Computed values

BiNa6Sb (P-6m2, No. 187) by DFT-PBEsol => a-axis lattice constant 5.358 Å, lattice parameter c 9.531 Å, mass density 3.284 g cm⁻³, mean distance to the closest neighbouring atom 3.121 Å, smallest first-neighbour distance of bismuth 3.093 Å, d_max from Bi to its first coordination shell 3.491 Å
lithium bismuthate (R-3, No. 148) by DFT-r2SCAN => effective mass of electrons 0.39 m0
scandium copper indium oxide (ScCu2InO4) (P-3m1, No. 164) by MACE-MPA-0 (machine-learned potential) (remark: without LO-TO splitting) => ω_max(Γ) 679 cm⁻¹
Mn2PbSb (P-6m2, No. 187) by DFT-r2SCAN => magnetization M 1.76 Bohr magnetons per atom
magnesium zinc oxide (Mg2ZnO3) (P63/mmc, No. 194) by DFT-r2SCAN => ΔE relative to the P-3m1 configuration -2.466 meV/atom
Cu4In3Sn intermetallic (Pmm2, No. 25), under uniaxial strain of +1% in the [100] direction by DFT-PBEsol => average DOS within approximately ±0.2 eV of the Fermi level 0.313 states/eV per atom, strain energy E_s 0.295 meV/atom, σ_uniaxial (tensile > 0) 0.516 GPa
ordered HgS0.5Se0.5 (P63mc, No. 186) by Stillinger-Weber (force field) (remark: without LO-TO splitting) => ω_max(Γ) 338 cm⁻¹
TiMoN2 (P-6m2), on the lattice of HfMoN2 by WC (remark: without LO-TO splitting) => ω_max(Γ) 549 cm⁻¹
WMoS2Se2 (P-3m1) by r2SCAN+D3(BJ) => a-axis lattice constant 3.233 Å, lattice parameter c 25.42 Å, mass density 7.242 g cm⁻³, mean distance to the closest neighbouring atom 2.447 Å, smallest first-neighbour distance of molybdenum 2.408 Å, d_max from Mo to its first coordination shell 2.519 Å
NbSnS2Se2 (P-6m2) by PET-OMat-S (machine-learned potential) (remark: doubtful: it includes the strain energy of another functional's geometry) => formation enthalpy -0.43 eV atom⁻¹
GeS2Sb2Te2 (R3m, No. 160) by rVV10 => formation enthalpy -0.20 eV atom⁻¹
Ta2Ru2IrCo3 intermetallic (C2/m, No. 12), (001) plane strained biaxially by +1.5% by DFT-PBE => calculated energy gap 0.00 eV
cobalt nickel silicide (CoNi3Si8) (P4/mmm, No. 123), (001) plane strained biaxially by -1% by DFT-PBE => average DOS within approximately ±0.4 eV of the Fermi level 0.223 states/eV per atom, strain energy E_s 1.479 meV/atom, mean in-plane normal stress in the tension-positive convention -1.675 GPa
Ge2Sc2Te5 (P-3m1, No. 164), under uniaxial strain of -4.5% in the [1-100] direction by rev-vdW-DF2 => strain energy E_s 12.65 meV/atom, σ_uniaxial (tensile > 0) -3.089 GPa
B4N3Sb (Amm2, No. 38) by r2SCAN+rVV10 => mass density 2.839 g cm⁻³, mean distance to the closest neighbouring atom 1.533 Å, a-axis lattice constant 2.642 Å, lattice parameter c 13.45 Å, ⟨d_NN⟩ (Sb site, 3-fold coordination) 2.320 Å
cubic PbTiO3 (Pm-3m) by DFT-PBE => G_H 92.29 GPa, Young's modulus (Voigt–Reuss–Hill average) 235.0 GPa, elastic tensor component C11 281.5 GPa, elastic tensor component C12 118.4 GPa, elastic tensor component C44 100.2 GPa; vs measured: C11 234 GPa (cubic paraelectric, 783 K), C44 62 GPa (cubic paraelectric, 783 K); PbTiO3 (P4mm): Young's modulus 81 GPa (298 K)
CaPbZrTiO6 (Pm), +3% biaxial strain in the (010) plane by DFT-PBEsol => strain energy E_s 10.64 meV/atom, mean in-plane normal stress in the tension-positive convention 3.958 GPa
SnTe, sheet, +0.75% uniaxial strain in its plane, at right angles to a shortest lattice vector by RPBE (remark: doubtful: the k-points may have missed a band edge, or a crossing of bands) => calculated energy gap 0.64 eV
ordered Sn0.5Ge0.5S (P4mm, No. 99) by DFT (LDA) (remark: doubtful: the gap is so narrow that the bands may be inverted) => effective mass of electrons 0.33 m0
magnesium cadmium tin oxide (MgCdSn2O6) (R3, No. 146) by DFT-PBEsol (remark: doubtful: it includes the strain energy of another functional's geometry) => formation enthalpy -1.82 eV atom⁻¹
ZrWCu6 (Pmm2) by DFT (LDA) => average DOS within approximately ±0.2 eV of the Fermi level 0.388 states/eV per atom
In2GaAlO6 (R3), at 5 GPa by DFT-PBE => cell volume per atom 10.7 A^3/atom
ordered NiSi0.25Ge0.75 (Pmn21, No. 31), under uniaxial strain of -3% in the [001] direction by PET-OMat-S (machine-learned potential) => cell volume per atom 13.2 A^3/atom
manganese platinum telluride (MnPtTe2) (Pmma, No. 51), under uniaxial strain of -1% in the [100] direction by DFT-PBEsol => a-axis lattice constant 5.461 Å, cell length b 4.140 Å, lattice parameter c 7.252 Å, mass density 10.23 g cm⁻³, mean distance to the closest neighbouring atom 2.724 Å, smallest first-neighbour distance of manganese 2.714 Å
lithium tantalate (R-3c, No. 167) by DFT (LDA) (remark: doubtful) => lattice parameter c 13.52 Å; vs measured: a = 5.22, c = 13.763 Å (trigonal)
RbAgCuBr4 (P42/mmc), -2% biaxial strain in the (100) plane by RPBE => average DOS within approximately ±0.4 eV of the Fermi level 0.301 states/eV per atom, strain energy E_s 1.833 meV/atom, mean in-plane normal stress in the tension-positive convention -0.462 GPa
CdO7Si2Sn (C2, No. 5), (001) plane strained biaxially by -1.5% by PBE0@PBE => calculated smallest direct gap 5.445 eV
Sn2BiNbO6, sheet, +1.6% biaxial strain in its plane by DFT-r2SCAN => ionisation energy 5.79 eV
lithium oxide (Fm-3m, No. 225), (111) plane strained biaxially by +0.8% by MACE-MPA-0+D3(BJ) (machine-learned potential) => cell volume per atom 8.0 A^3/atom; vs measured: unstrained Li2O (Fm-3m): volume 8.22 Å³/atom (diffraction)
ordered In0.5Al0.5N (R3m, No. 160), under an applied pressure of 8 GPa by PBE0@PBE => calculated smallest direct gap 2.690 eV; vs measured: In0.5Al0.5N (alloy, wurtzite, P63mc): optical gap 2.56 eV (film, sputtered on sapphire, degenerate n-type 10^20-10^21 cm-3, Burstein-Moss shifted)
ClNSn2 (R-3m, No. 166) by PET-OMAD-S (machine-learned potential) (remark: without LO-TO splitting) => ω_max(Γ) 198 cm⁻¹
ordered Ta0.4Nb0.6P (Amm2, No. 38) by DFT-PBE => average DOS within approximately ±0.2 eV of the Fermi level 0.196 states/eV per atom